Computed values

Compound, Space group, System, lab value, Theory, Remark, Result
CHf₂Mo₂N, #65, -, -, DFT (PBEsol), -, a 6.963 Å; length of lattice vector b 7.617 Å; c lattice constant 3.111 Å; ρ 11.57 g/cm3; average nearest-neighbour interatomic distance 2.126 Å; minimum interatomic distance 2.082 Å
theta-NTa, #187, "neutral hydrogen interstitial (Hᵢ), 36-atom cell, Ta-rich", -, r2SCAN meta-GGA, -, E_f 1.1 eV
Mg₃O₅Zn₂, #12, -, -, MACE-MPA-0 (machine-learned potential), -, ΔHf -2.3 eV per atom
(100) PdSe₂ surface, #205, 9.5 Å film, -, DFT (PBEsol), -, average nearest-neighbour interatomic distance 2.450 Å; separation of the film's two opposite outermost atomic planes 7.708 Å; minimum interatomic distance 2.387 Å
(111) Pd surface, -, 8.9 Å film, "Pd (fcc, Fm-3m): mean surface energy = 2.1 J/m²", LDA (VWN), doubtful: it includes the strain energy of another functional's geometry, surface formation energy 1.9 J m⁻²
GeSi₉, #8, "neutral native silicon interstitial (Siᵢ), 30-atom cell", -, DFT (PBE), -, maximum change in position of a host atom 0.205 Å
C₅Si₄Sn, #156, "nitrogen atom occupying a carbon lattice site (N_C) (site 1 of 5), 1 in 20", -, DFT (PBEsol), -, a 3.176 Å; c lattice constant 13.05 Å; average distance from the dopant site to its 3 nearest neighbors 1.952 Å; lattice volume change on a per-atom basis -0.225 %
(010) β-AsLiSe₂ surface, -, 10.8 Å film, -, r²SCAN+D3(BJ), -, ionization energy 5.4 eV
Al₃GaIn₂N₆, #1, -, -, MACE-MPA-0 (machine-learned potential), -, VRH shear modulus G 90.39 GPa; Young's modulus (Voigt–Reuss–Hill average) 229.5 GPa; highest phonon frequency at q = 0 for the cell used in the calculation 686.6 cm^-1; AlGaN₂–AlInN₂ mixing energy (Cm endmembers as reference) -9.402 meV atom⁻¹; Poisson's ratio (Voigt–Reuss–Hill average) 0.270; Vickers hardness predicted by an empirical model 13.65 GPa
Mg₂N₄SiSn, #82, -, -, DFT (PBEsol), -, direction-averaged optical dielectric constant 5.285
Cr₂N₂NbW, #129, -, -, MACE-MPA-0 (machine-learned potential), -, ΔHf -0.5 eV per atom
Al₂Ga₃InN₆, #6, -, -, r2SCAN meta-GGA, -, a 5.566 Å; length of lattice vector b 3.207 Å; c lattice constant 7.884 Å
Rb4PCl, Pmn21, "(100) surface, 10.7 Å film", -, DFT (PBEsol), -, surface formation energy 0.2 J m⁻²
GaIn₃P₃Sb, #160, "neutral antimony on the gallium site (Sb_Ga), 32-atom cell, from the pure elements", -, DFT-LDA, -, E_f 1.7 eV
Li3AsO4, Pmn21, -, formation enthalpy = -1702.4 kJ/mol (298.15 K), DFT (PBE), doubtful: it includes the strain energy of another functional's geometry, ΔHf -1.9 eV per atom
Cs₂Te₃, #9, "neutral tellurium vacancy (V_Te) (5-fold site), 30-atom cell, Cs-rich", -, rev-vdW-DF2, doubtful: it includes the strain energy of another functional's geometry, E_f 0.2 eV
(110) FePd₃ surface, #47, 8.9 Å film, -, DFT (PBE), -, surface formation energy 1.4 J m⁻²
AlO₃Y, #74, -, AlO3Y (P63/mmc): volume = 12.34 Å³/atom (diffraction), SevenNet-l3i5+D3(BJ) (machine-learned potential), -, V/N 10 Å3/atom
C54 Si₂Ti, #70, -, -, r2SCAN meta-GGA, -, DOS within ~0.2 eV of EF 0.343 states/eV per atom
InBi2GaO6, R3, -, -, WC, -, me* 1.10 m0
Pb5S4Se, C2/m, -, -, DFT (PBE), -, V/N 28 Å3/atom
Mg₂S₃Te₃Zn₄, #8, -, -, r2SCAN meta-GGA, -, me* 0.22 m0
(100) Ge₃SiSn₂ surface, #44, "6.3 Å film, hydrogen-capped", -, r2SCAN meta-GGA, -, calculated bandgap energy 1.0 eV
(100) CNTi₄ surface, #119, 8.3 Å film, -, DFT (PBEsol), -, E_vac − EF 3.6 eV